{"compound": "NbTaLi₂O₆", "space_group": "R3", "system": "+1.2% biaxial strain parallel to (0001)", "method": "PBE", "lattice constant a [Å]": 5.249, "lattice constant c [Å]": 13.85, "density [g/cm³]": 5.783, "mean distance to the nearest neighbour [Å]": 1.947, "shortest distance from O to its first shell of neighbours [Å]": 1.902, "longest distance from O to its first shell of neighbours [Å]": 2.313}
{"compound": "Si₇C₆Ge", "space_group": "R3m", "method": "r2SCAN+rVV10", "lattice constant a [Å]": 3.053, "lattice constant c [Å]": 62.35, "density [g/cm³]": 3.378, "mean distance to the nearest neighbour [Å]": 1.919, "shortest distance from Ge to its first shell of neighbours [Å]": 2.486, "longest distance from Ge to its first shell of neighbours [Å]": 2.486}
{"compound": "ZnHgCdTe₃", "space_group": "P3m1", "system": "-2.4% biaxial strain parallel to (0001)", "method": "PBEsol", "lattice constant a [Å]": 4.386, "lattice constant c [Å]": 11.23, "density [g/cm³]": 6.755, "mean distance to the nearest neighbour [Å]": 2.699, "shortest distance from Zn to its first shell of neighbours [Å]": 2.620, "longest distance from Zn to its first shell of neighbours [Å]": 2.661}
{"compound": "Zn₂HgCdS₄", "space_group": "Cm", "system": "-3% biaxial strain parallel to (100)", "method": "PBEsol", "lattice constant a [Å]": 13.57, "lattice constant b [Å]": 3.831, "lattice constant c [Å]": 6.626, "density [g/cm³]": 5.589, "mean distance to the nearest neighbour [Å]": 2.350, "shortest distance from Hg to its first shell of neighbours [Å]": 2.477}
{"compound": "GaB₃N₃P", "space_group": "Pmm2", "system": "pressurized to 2 GPa", "method": "rev-vdW-DF2", "lattice constant a [Å]": 2.806, "lattice constant b [Å]": 6.277, "lattice constant c [Å]": 5.060, "density [g/cm³]": 3.263, "mean distance to the nearest neighbour [Å]": 1.549, "shortest distance from P to its first shell of neighbours [Å]": 1.778}
{"compound": "AlBN₂", "space_group": "P3m1", "system": "-2.4% biaxial strain parallel to (0001)", "method": "PBEsol", "lattice constant a [Å]": 2.783, "lattice constant c [Å]": 4.705, "density [g/cm³]": 3.463, "mean distance to the nearest neighbour [Å]": 1.627, "shortest distance from Al to its first shell of neighbours [Å]": 1.781, "longest distance from Al to its first shell of neighbours [Å]": 1.889}
{"compound": "anti-Ruddlesden-Popper Ca₄Sb₂O", "space_group": "I4/mmm", "system": "-2% biaxial strain parallel to (001)", "method": "PBEsol", "lattice constant a [Å]": 4.556, "lattice constant c [Å]": 16.34, "density [g/cm³]": 4.112, "mean distance to the nearest neighbour [Å]": 2.658, "shortest distance from Sb to its first shell of neighbours [Å]": 3.167, "longest distance from Sb to its first shell of neighbours [Å]": 3.251, "experimental value": "unstrained Ca4Sb2O (I4/mmm): a = 4.677 Å"}
{"compound": "AlIn₃Sb₂Bi₂", "space_group": "Fmm2", "system": "-1% [010] uniaxial strain", "method": "PBE", "lattice constant a [Å]": 9.683, "lattice constant b [Å]": 9.584, "lattice constant c [Å]": 10.21, "density [g/cm³]": 7.237, "mean distance to the nearest neighbour [Å]": 2.954, "shortest distance from Al to its first shell of neighbours [Å]": 2.843}
{"compound": "InAgO", "space_group": "Cmme", "system": "at 9 GPa", "method": "PBEsol", "remark": "doubtful", "lattice constant a [Å]": 6.995, "mean distance to the nearest neighbour [Å]": 2.131, "mean distance from the Ag site to its 2 nearest neighbours [Å]": 2.103}
{"compound": "Mn₂Mg₂AsP", "space_group": "Pnma", "method": "PBE", "lattice constant a [Å]": 13.28, "lattice constant b [Å]": 3.807, "lattice constant c [Å]": 7.332}
{"compound": "Ni₂Ge", "space_group": "P6₃/mmc", "system": "pressurized to 6 GPa", "method": "r2SCAN", "lattice constant a [Å]": 3.948, "lattice constant c [Å]": 4.972, "density [g/cm³]": 9.402, "mean distance to the nearest neighbour [Å]": 2.348, "mean distance from the Ge site to its 11 nearest neighbours [Å]": 2.490, "experimental value": "Ni2Ge (NiAs type, P63/mmc) at ambient pressure: a = 3.95, c = 5.04 Å"}
{"compound": "Ge4SSe3", "space_group": "Pm", "method": "rev-vdW-DF2", "lattice constant a [Å]": 4.387, "lattice constant b [Å]": 3.836, "lattice constant c [Å]": 10.91, "density [g/cm³]": 5.063, "mean distance to the nearest neighbour [Å]": 2.539, "β of the conventional cell [°]": 90.33}
{"compound": "ZnTe", "space_group": "P6₃mc", "system": "+1% [0001] uniaxial strain", "method": "PBEsol", "lattice constant a [Å]": 4.266, "lattice constant c [Å]": 14.16, "density [g/cm³]": 5.746, "mean distance to the nearest neighbour [Å]": 2.623, "shortest distance from Zn to its first shell of neighbours [Å]": 2.623, "longest distance from Zn to its first shell of neighbours [Å]": 2.641, "experimental value": "unstrained ZnTe (cubic, F-43m): density 5.51 g/cm³ (298 K)"}
{"compound": "Ni₂PCl", "space_group": "P4̄m2", "system": "-0.8% biaxial strain parallel to (110)", "method": "PBE", "lattice constant a [Å]": 3.118, "lattice constant c [Å]": 6.536, "density [g/cm³]": 4.804, "mean distance to the nearest neighbour [Å]": 2.211, "shortest distance from P to its first shell of neighbours [Å]": 2.161, "longest distance from P to its first shell of neighbours [Å]": 2.161}
{"compound": "GaBAsSb", "space_group": "Pmm2", "system": "+3% uniaxial strain along [100]", "method": "PBE", "lattice constant a [Å]": 3.950, "lattice constant b [Å]": 3.881, "lattice constant c [Å]": 5.607, "density [g/cm³]": 5.356, "mean distance to the nearest neighbour [Å]": 2.331, "shortest distance from As to its first shell of neighbours [Å]": 2.275}
{"compound": "TiHfCaBaO₆", "space_group": "I4̄", "system": "-1.5% biaxial strain parallel to (001)", "method": "LDA", "lattice constant a [Å]": 5.469, "lattice constant c [Å]": 8.119, "density [g/cm³]": 6.834, "mean distance to the nearest neighbour [Å]": 2.076, "shortest distance from Ti to its first shell of neighbours [Å]": 1.929, "longest distance from Ti to its first shell of neighbours [Å]": 1.990}